crystal & space group & system & theory & remark & result & experiment \\
\hline
VF2 & P42/mnm & - & r2SCAN+U & - & mean atomic volume 12.5 Å3/atom & volume 12.44 Å³/atom (diffraction) \\
InY$_{3}$Te$_{6}$ & Cmc2$_{1}$, #36 & temperature: 900, bands: hse06, carriers: holes, doping: 19 & phonons at Γ and the response to a field (r2SCAN+rVV10) & - & static relative permittivity supplied to AMSET 14.9; effective polar-mode energy E$_{po}$ 21 meV & - \\
AlGaO$_{3}$ & C2/m, #12 & temperature: 300 & Boltzmann equation in PET-MAD, on a structure that the potential relaxed and DFT didn't & - & average lattice thermal conductivity at 300 K from the Boltzmann transport equation with a machine-learned potential 24.96 W m-1 K-1; κ$_{ph}$ at 300 K along the most thermally conductive direction, from the BTE using a machine learning potential (MLP) 33.68 W m-1 K-1; smallest eigenvalue of κ$_{lat}$ (ML potential, phonon BTE, T = 300 K) 18.22 W m-1 K-1; anisotropy factor κ$_{lat}$(max)/κ$_{lat}$(min) at T = 300 K from the BTE with MLIP force constants 1.85; direction-averaged LTC in the isotopically pure limit at 300 K (MLP-based phonon BTE) 25.33 W m-1 K-1; average phonon linewidth-to-frequency ratio at 300 K from the Boltzmann transport equation with a machine-learned interatomic potential 1.00 % & - \\
Bi$_{2}$Al$_{9}$CaSb$_{7}$Te & R3m, #160 & - & r2SCAN & - & formation energy -0.35 eV/atom & - \\
Cs2(NO3)Br & Pnma & - & r2SCAN+rVV10 & - & magnetic moment 0.00 μB/atom & - \\
MoO$_{2}$F$_{2}$ & R3c, #161 & window: 700 1400 & r2SCAN & with a line 84% as strong at 827 cm⁻¹ & dominant Raman peak position (700–1400 cm⁻¹ window) 886 cm⁻¹ & - \\
half-Heusler IrHfSb & - & - & r2SCAN+rVV10 & - & density 13.21 g cm⁻³; energy relative to competing phases -273 meV per atom; crystal binding energy relative to isolated atoms 6.72 eV/atom & - \\
SnTi$_{2}$BaO$_{6}$ & R3m, #160 & - & r2SCAN & - & density 5.78 g cm⁻³; energy relative to competing phases 78 meV per atom; crystal binding energy relative to isolated atoms 6.09 eV/atom & - \\
W$_{2}$NiSe$_{4}$Cl$_{2}$ & P$\bar{3}$m1, #164 & - & r2SCAN+rVV10 & - & modulus of elasticity in shear 29 GPa; elastic modulus 73 GPa & - \\
VMg$_{4}$O$_{5}$ & R$\bar{3}$m, #166 & temperature: 300 & Boltzmann equation in r2SCAN+U & without scattering by spins & r2SCAN+U direction-averaged lattice thermal conductivity κ$_{L}$ at 300 K 26.9 W m-1 K-1; κ$_{lat}$ along the lowest-conductivity axis (T = 300 K, BTE, r²SCAN+U) 18.82 W m-1 K-1; r2SCAN+U Boltzmann-transport phonon thermal conductivity anisotropy factor (highest/lowest direction) at T = 300 K 1.64 & - \\
LiBiSnTe3 & Imm2 & - & r2SCAN+rVV10 & - & formation energy -0.48 eV/atom & - \\
Cd$_{9}$Cs$_{8}$Te$_{15}$ & Cm, #8 & - & r2SCAN+rVV10 & - & mean atomic volume 39.2 Å3/atom & - \\
Cu$_{3}$Y$_{3}$O$_{8}$ & P2$_{1}$, #4 & (20$\bar{1}$)-oriented surface & r2SCAN & - & E$_{surf}$ 0.86 J/m2 & - \\
AlGdO$_{3}$ perovskite & Pnma, #62 & (112)-oriented surface & r2SCAN & - & E$_{surf}$ 1.58 J/m2 & - \\
Ga$_{2}$Ba$_{3}$Ge$_{4}$ & P31m, #157 & - & r2SCAN & - & magnetic moment 0.00 μB/atom & - \\
GaKTe$_{2}$ & I4/mcm, #140 & - & r2SCAN+rVV10 & - & formation energy -0.84 eV/atom & - \\
ZnAg$_{2}$GeTe$_{4}$ & I$\bar{4}$, #82 & - & r2SCAN+rVV10 & - & B$_{0}$ 49 GPa & - \\
Al2SiCN2 & Cmc21 & - & r2SCAN & - & mean atomic volume 10.4 Å3/atom & - \\
VNbO$_{5}$ & Cc, #9 & - & r2SCAN+U & - & calculated minimum direct band gap 2.81 eV & - \\
Ta$_{2}$Zr$_{3}$Si$_{3}$O & P6$_{3}$/mcm, #193 & - & r2SCAN & - & mean atomic volume 15.6 Å3/atom & - \\
zircon ThGeO$_{4}$ & - & - & r2SCAN & - & density 7.09 g cm⁻³; energy relative to competing phases -9 meV per atom; crystal binding energy relative to isolated atoms 6.55 eV/atom & density 7.08 g/cm³ (zircon (β), directly measured density) \\
InGaSe2 & R3m & - & r2SCAN+rVV10 & - & modulus of elasticity in shear 18 GPa; elastic modulus 45 GPa & - \\
Cs2NaInAs2 & Ibam & (010) surface & r2SCAN+rVV10 & - & E$_{surf}$ 0.19 J/m2 & - \\
InMg$_{5}$As & P4/mmm, #123 & - & r2SCAN+rVV10 & - & density 3.34 g cm⁻³; energy relative to competing phases 150 meV per atom; crystal binding energy relative to isolated atoms 2.30 eV/atom; total density of states (TDOS) at E$_{F}$ 0.37 per eV per atom & - \\
SnCoSc & P$\bar{6}$2m, #189 & - & r2SCAN & - & modulus of elasticity in shear 65 GPa; elastic modulus 162 GPa & - \\
OsAl & Pm-3m & - & a learned potential, Reuss's bound at 300 K, on a structure that the potential relaxed and DFT didn't & - & MLFF Reuss bound on the bulk modulus at T = 300 K 238.6 GPa & - \\
AlGe$_{2}$P & R3m, #160 & - & r2SCAN & - & density 3.87 g cm⁻³; energy relative to competing phases 89 meV per atom; crystal binding energy relative to isolated atoms 3.97 eV/atom & - \\
W$_{2}$Ti$_{4}$FeSi$_{4}$N$_{13}$ & P2$_{1}$/m, #11 & - & r2SCAN & - & magnetic moment 0.00 μB/atom & - \\
CaSiTeO$_{6}$ & P312, #149 & temperature: 300 & Boltzmann equation in r2SCAN & - & mean κ$_{lat}$ at T = 300 K obtained by solving the phonon Boltzmann equation with r2SCAN force constants 13.41 W m-1 K-1; lattice contribution to the thermal conductivity along the least conducting axis at 300 K, calculated by solving the BTE with the r²SCAN functional 6.01 W m-1 K-1; ratio of maximum to minimum directional lattice thermal conductivity at 300 K from the Boltzmann transport equation with the r2SCAN functional 2.85; ⟨Γ/ω⟩ (phonon BTE, r2SCAN, 300 K) 0.90 %; wave-like tunneling fraction of the lattice thermal conductivity at 300 K from the Boltzmann transport equation with r2SCAN 1.00 % & - \\
GeS$_{2}$F$_{12}$ & Pnnm, #58 & - & r2SCAN+rVV10 & - & formation energy -2.10 eV/atom & - \\
Ba2TaO4 & P4/mmm & - & r2SCAN & - & density 7.70 g cm⁻³; crystal binding energy relative to isolated atoms 6.39 eV/atom; total density of states (TDOS) at E$_{F}$ 0.22 per eV per atom & - \\
ZnO$_{3}$H$_{4}$ & R3, #146 & - & a learned potential, harmonic, on a structure that the potential relaxed and DFT didn't & - & minimum optical mode frequency at Γ from a machine-learning force field (MLFF, imaginary modes negative) -82 cm⁻¹; maximum phonon frequency at Γ from a machine-learned interatomic potential (no NAC) 3719 cm⁻¹; minimum phonon frequency over cell-doubling q-points with a machine-learned interatomic potential (negative values denote imaginary frequencies) -79 cm⁻¹; frequency of the most unstable phonon mode with a machine-learned interatomic potential (negative, or 0 if all modes are stable) -90 cm⁻¹; highest phonon wavenumber calculated with a machine-learning force field 3730 cm⁻¹ & - \\